PBEsol run on lithium and vanadium co-doped AlN, rocksalt phase, at 12.5% and 12.5% of the cation sites, respectively, zero pressure, one Al36Li6V6N48 SQS (remark: not checked against measurements) finished: a lattice parameter = 4.066 angstrom
r2SCAN run on Pca2₁ Hf0.25Zr0.75O2 with 12.5% Ga on cation sites, compensated by vacancies on 3.12% of O sites, zero pressure, one Zr21Hf7Ga4O62 SQS (remark: not checked against measurements; the polar phase is strongly distorted) finished: a lattice parameter = 5.279 angstrom, lattice parameter b = 5.039 angstrom, c = 5.084 angstrom
r2SCAN run on Si-doped zinc-blende Zn0.67Mg0.33O (4.17% of cation sites) with 4.17% compensating cation vacancies, zero pressure, one Zn28Mg16Si2O48 SQS (remark: not checked against measurements) finished: a lattice parameter = 4.551 angstrom
r2SCAN+rVV10 run on layered hexagonal phase of GaN containing strontium at 4.17% and tin at 4.17% of the cation sites, constrained to stay flat, zero pressure, one Ga44Sr2Sn2N48 SQS (remark: not checked against measurements) finished: a lattice parameter = 3.356 angstrom, c = 4.736 angstrom
PBEsol run on iridium silicide IrSi (#62), MnP structure, setting with c > a > b finished: unit-cell parameter a = 5.533 angstrom, b = 3.225 angstrom, lattice constant c = 6.274 angstrom; vs experiment: a = 5.546 Å (powder, on the paper's own axes)
r2SCAN run on zinc and zirconium co-doped Al0.75Sc0.25N, rocksalt phase, at 4.17% and 4.17% of the cation sites, respectively, zero pressure, one Al32Sc12Zr2Zn2N48 SQS (remark: not checked against measurements) finished: a lattice parameter = 4.217 angstrom
LDA run on (Nd + Ta)-doped rutile TiO2 (16-f.u. cell, Ti sites substituted with 1 Nd and 1 Ta), energetically most favorable arrangement found, stress-free monoclinic cell (Cm), referred to ideal rutile axes with a ≤ b (remark: not checked against measurements; the rutile cell is partly reconstructed; the rutile cell can't hold a distortion that may lower it) finished: unit cell parameter a = 4.590 angstrom, b = 4.590 angstrom, lattice constant c = 2.980 angstrom, V per formula unit = 31.39 Å³, maximum absolute deviation of the lattice angles α, β, γ from 90° = 0.4 °
LDA run on rock-salt ZnO supercell with 1 of its 16 Zn atoms replaced by Be, unstressed R3m structure, pseudo-cubic axes ordered a ≤ b ≤ c (remark: not checked against measurements) finished: unit cell parameter a = 4.208 angstrom, b = 4.208 angstrom, lattice constant c = 4.208 angstrom, V per formula unit = 18.63 Å³, maximum absolute deviation of the lattice angles α, β, γ from 90° = 0.3 °
LDA run on ZnO in the flat-layer P6_3/mmc-type hexagonal structure (planarity imposed), cation sites 4.17% occupied by Ga and 2.08% vacant for charge neutrality, zero pressure, one Zn45Ga2O48 SQS finished: a lattice parameter = 3.369 angstrom, c = 4.413 angstrom
LDA run on a (001) superlattice of anatase TiO2 and SiO2, 5 and 1 cation planes in turn, stress-free, space group C2, the ideal anatase cell's axes a ≤ b (remark: not checked against measurements; functionals give different space groups) finished: unit cell parameter a = 3.671 angstrom, b = 3.671 angstrom, lattice constant c = 9.518 angstrom, V per formula unit = 32.07 Å³, maximum absolute deviation of the lattice angles α, β, γ from 90° = 0.6 °
LDA run on perovskite-type CaTiO3 containing 2 K on Ca sites and 2 Ta on Ti sites per 8 formula units, single SQS, fully relaxed, space group Cc, pseudocubic a ≤ b ≤ c (remark: not checked against measurements) finished: unit cell parameter a = 3.819 angstrom, b = 3.819 angstrom, lattice constant c = 3.833 angstrom, V per formula unit = 55.92 Å³
PBEsol run on Pca2₁ Hf0.75Zr0.25O2 with 3.12% Mg on cation sites, compensated by vacancies on 1.56% of O sites, zero pressure, one Hf23Zr8MgO63 SQS (remark: not checked against measurements) finished: a lattice parameter = 5.227 angstrom, lattice parameter b = 5.024 angstrom, c = 5.060 angstrom
r2SCAN run on layered hexagonal (held flat) AlN with Li on 4.17% of the cation sites and P on 4.17% of the cation sites, stress-free, one quasi-random Al44Li2P2N48 cell (remark: not checked against measurements) finished: a lattice parameter = 3.286 angstrom, c = 4.136 angstrom
r2SCAN run on layered hexagonal phase of AlN containing zinc at 16.7% and silicon at 16.7% of the cation sites, constrained to stay flat, in-plane lattice fixed to that of wurtzite (0001) at +3% biaxial strain, one Al32Zn8Si8N48 special quasirandom structure (remark: not checked against measurements) finished: a lattice parameter = 3.196 angstrom, c = 4.366 angstrom
HSE06 run on Fe-substituted wurtzite AlN (8.33% cation-site substitution), zero pressure, one Al44Fe4N48 SQS (remark: not checked against measurements) finished: a lattice parameter = 3.117 angstrom, c = 4.985 angstrom
PBEsol run on rock salt Al0.67Sc0.33N with As on 4.17% of the anion sites, stress-free, one quasi-random Al32Sc16N46As2 cell (remark: not checked against measurements) finished: a lattice parameter = 4.280 angstrom